| compound | symmetry | system | method | remark | highest zone-center phonon [cm-1] | experimental value |
|---|---|---|---|---|---|---|
| Ti2CSn MAX phase | P63/mmc | -0.8% biaxial strain in the (0001) plane | PBEsol | without LO-TO splitting | 639 | - |
| Al1 O6 Sc1 Y2 | P4/mmm, No. 123 | - | PBEsol | without LO-TO splitting | 855 | - |
| Al3NP2 | P3m1 | - | r2SCAN | without LO-TO splitting | 692 | - |
| wurtzite InAs | P6_3mc, No. 186 | +1% biaxial strain in the (11-20) plane, other dimensions held | PBEsol | without LO-TO splitting | 206 | InAs (P63mc): highest zone-centre phonon 217.2 cm⁻¹ (nanostructure, 78 K, Raman scattering) |
| hexagonal close-packed Cd | - | +2% biaxial strain in the (0001) plane | PBE | without LO-TO splitting | 94 | - |
| Ti2NiCu | P21/m | - | EAM (force field) | without LO-TO splitting | 279 | - |
| MgAl2O4 spinel | - | -0.5% biaxial strain in the (001) plane | PBEsol | without LO-TO splitting | 750 | unstrained MgAl2O4 (cubic spinel, Fd-3m): highest zone-centre phonon 768 cm⁻¹ (single crystal, confocal Raman) |
| dhcp Pd | - | +3% biaxial strain in the (0001) plane, other dimensions held | PBE | without LO-TO splitting | 187 | - |
| 4H-Ge | P6_3/mmc, No. 194 | +2% biaxial strain in the (0001) plane, other dimensions held | PW91 | without LO-TO splitting | 260 | unstrained Ge (Fd-3m): highest zone-centre phonon 301 cm⁻¹ (Raman spectroscopy) |
| CaZn2O3 | P3m1 | - | rigid-ion Morse (force field) | without LO-TO splitting | 697 | - |
| Cu1 Mg1 O2 | Cm, No. 8 | - | MACE-MPA-0 (machine-learned potential) | without LO-TO splitting | 523 | - |
| Ba1 H1 Sc1 Si1 | P3m1, No. 156 | on the lattice of BaAlSiH | PBEsol | without LO-TO splitting | 1052 | - |
| InYAl2N4 | Pmm2 | - | PBE | without LO-TO splitting | 710 | - |
| Co1 Ir1 Si2 | P4/mmm, No. 123 | - | PBEsol | without LO-TO splitting | 454 | - |
| Al1 Ga2 O6 Sc1 | R3, No. 146 | - | MACE-MPA-0 (machine-learned potential) | without LO-TO splitting | 656 | - |
| ferroelectric NaNO2 | - | -0.8% uniaxial strain along [010] | PBEsol | without LO-TO splitting | 1337 | unstrained NaNO2 (ferroelectric, Imm2): highest zone-centre phonon 1320 cm⁻¹ (298 K, nu1 internal mode, A1; only TO frequencies listed) |
| Nb1 S1 Se1 | - | atomically thin sheet | PET-OMAD-S (machine-learned potential) | without LO-TO splitting | 357 | - |
| In3PSb2 | I-4m2 | +1% biaxial strain in the (001) plane | PBE+D3(BJ) | without LO-TO splitting | 267 | - |
| Au1 Pd1 | R-3m, No. 166 | +2.4% biaxial strain in the (0001) plane | PET-MAD-S 1.6 (machine-learned potential) | without LO-TO splitting | 193 | - |
| Hg1 I1 Sb1 Zn1 | P3m1, No. 156 | on the lattice of HgZnAsI | PBE+D3(BJ) | without LO-TO splitting | 266 | - |
| rhombohedral Sb | - | -2% biaxial strain in the (0001) plane | PBEsol | without LO-TO splitting | 134 | unstrained Sb (A7 (Sb-I), R-3m): highest zone-centre phonon 149.8 cm⁻¹ (300 K, Raman spectroscopy) |
| Ag3 C1 Hf1 | Pm-3m, No. 221 | - | MACE-MPA-0 (machine-learned potential) | without LO-TO splitting | 406 | - |
| Cd2SeTe | P3m1 | +3% biaxial strain in the (0001) plane, other dimensions held | PET-OMat-S (machine-learned potential) | without LO-TO splitting | 151 | - |
| Co1 Pd1 Si4 | I4_1/amd, No. 141 | - | MACE-MPA-0 (machine-learned potential) | without LO-TO splitting | 363 | - |
| Ta4WMoC6 | P3m1 | - | PET-OMAD-S (machine-learned potential) | without LO-TO splitting | 707 | - |
| Ag1 Hf1 | P4/nmm, No. 129 | - | r2SCAN | without LO-TO splitting | 165 | - |
| Hf3 S5 Te1 | - | atomically thin sheet, +6% biaxial strain in its plane | PBE | without LO-TO splitting | 294 | - |
| N1 V1 | P-6m2, No. 187 | on the lattice of WN | optB88-vdW | without LO-TO splitting | 417 | - |
| In1 N2 Y1 | P4/nmm, No. 129 | - | PBE | without LO-TO splitting | 579 | - |
| Pb2HfTiO6 | P21/c | - | SevenNet-0+D3(BJ) (machine-learned potential) | without LO-TO splitting | 797 | - |
| Ag2 F6 Si1 | Fm-3m, No. 225 | - | PBEsol | without LO-TO splitting | 711 | - |
| In2CS | P3m1 | -1% biaxial strain in the (0001) plane | PBEsol | without LO-TO splitting | 533 | - |